DFT results

AlNi$_2$Ti$_2$ [P4/mbm, no. 127], (100)-oriented surface, 13.4 Å thick film; HSE06 hybrid DFT; calculated energy gap 0.0 eV
Pd$_2$Eu$_5$ [C2/c, no. 15], (001)-oriented surface, 11.4 Å thick film; DFT (PBEsol); work function Φ 2.9 eV
Bi$_4$Rh [P4/nbm, no. 125], (110)-oriented surface, 19.9 Å thick film; DFT-LDA (remark: doubtful: it includes the strain energy of another functional's geometry); E$_{surf}$ 0.8 J m-2
ZnLaPS [R-3m, no. 166], neutral point defect V$_{\mathrm{Zn}}$, 32-atom cell, chemical potentials of the pure elements; r2SCAN+D3(BJ); E$_f$ 2.6 eV
Mg$_2$Si [Fm-3m, no. 225], point defect Re$_{\mathrm{Mg}}$, sublattice concentration 1/32; r2SCAN meta-GGA; unit cell dimension a 6.305 Å; mean distance between the dopant and its 4 nearest neighbours 2.525 Å; lattice volume change on a per-atom basis -1.575 %
AgAuZr$_2$ [P4/mmm, no. 123], (110)-oriented surface, 4.3 Å thick film; HSE06 hybrid DFT; calculated energy gap 0.0 eV
full-Heusler SnPd$_2$Y, (110)-oriented surface, 9.5 Å thick film; DFT (PBEsol); electronic density of states near the Fermi level (within about 0.2 eV) 0.610 states/eV per atom
NiZr$_2$P$_2$ [P6$_3$/mmc, no. 194], (11-20)-oriented surface, 3.7 Å thick film; PBEsol+DMFT; calculated energy gap 0.0 eV
h-InYO$_3$; HSE06 hybrid DFT; calculated largest spacing between adjacent energy levels near the Fermi level 3.595 eV; calculated HOMO-LUMO energy gap ΔE$_{HL}$ 3.595 eV [observed: band gap = 3.8 eV (powder, diffuse reflectance edge)]
(110) AgCoZr4 surface [P4/mmm], d_slab = 4.5 Å; HSE12s; calculated energy gap 0.0 eV
Fe$_2$La$_3$B$_2$N$_3$ [I4/mmm, no. 139], (100)-oriented surface, 7.3 Å thick film; PET-OMat-S (machine-learned potential); E$_{surf}$ 1.3 J m-2
InAgTi, film, in (11-20) orientation,, ca. 9 Å thick, outermost silver exchanged for mercury; DFT (PBEsol); avg. NN distance r$_{NN}$ 2.802 Å; vertical height h between the lowest and highest atoms 7.585 Å; nearest-neighbour distance from a substitution site to the rest of the slab 2.908 Å
Al$_2$Zn$_3$Mg$_2$ [C2/m, no. 12], (010)-oriented surface, 10.2 Å thick film; DFT (PBEsol); work function Φ 4.2 eV
Mn$_2$Fe$_3$VGe$_2$N$_2$ [Fmm2, no. 42]; SevenNet-0 (machine-learned potential); G$_H$ 30.09 GPa; Young's modulus E in the Hill approximation 84.31 GPa; ω$_{max}$(Γ) of the simulation cell 511.8 1/cm; isotropic Poisson ratio (VRH) 0.401; speed of sound (longitudinal, polycrystalline) 4.936 km s⁻¹; isotropic aggregate V$_S$ 2.006 km s⁻¹
PdCoFeMn [P4mm, no. 99]; r2SCAN meta-GGA; electronic density of states near the Fermi level (within about 0.4 eV) 0.674 states/eV per atom; spin polarization ratio near the Fermi energy -48.54 %; maximum site-projected spin moment 3.540 μB
Ni$_5$Pt [P4/mmm, no. 123]; HSE06 hybrid DFT; electronic density of states near the Fermi level (within about 0.2 eV) 0.401 states/eV per atom; spin polarization ratio near the Fermi energy -47.38 %; maximum site-projected spin moment 1.106 μB
Ga$_8$PAs$_6$Sb [Pm, no. 6], neutral point defect V$_{\mathrm{As}}$ (site 1 of 6), 32-atom simulation cell; HSE06 hybrid DFT; calculated HOMO-LUMO energy gap ΔE$_{HL}$ 0.000 eV
SnCs$_2$Br$_4$I$_2$ [I4/mmm, no. 139], (100)-oriented surface, 7.9 Å thick film; r2SCAN meta-GGA; IP 6.6 eV
Au$_2$NiMo [P4mm, no. 99], (110)-oriented surface, 7.8 Å thick film; HSE06 hybrid DFT; work function Φ 4.6 eV
IrCo5Ni [I4mm], (100) surface, 3.8 Å film; HSE06 hybrid DFT (remark: doubtful: it includes the strain energy of another functional's geometry); E$_{surf}$ 2.1 J m-2
CuCsBr$_3$ [I4/mmm, no. 139], (100)-oriented surface, 11.0 Å thick film; r2SCAN meta-GGA; E$_{surf}$ 0.1 J m-2
Bi$_3$InTe$_4$ [I4/mmm, no. 139], (100)-oriented surface, 12.8 Å thick film; r2SCAN+D4; E$_{surf}$ 0.3 J m-2
ZnSr$_2$GeN [P2$_1$/m, no. 11], (010)-oriented surface, 3.8 Å thick film; optB88-vdW; calculated smallest direct gap 0.539 eV
Al$_4$Pt$_2$Cr [C2/m, no. 12], point defect Si$_{\mathrm{Al}}$ (11-fold site), sublattice concentration 1/24; DFT (PBEsol) (remark: doubtful); total magnetization of the cell 0.168 μB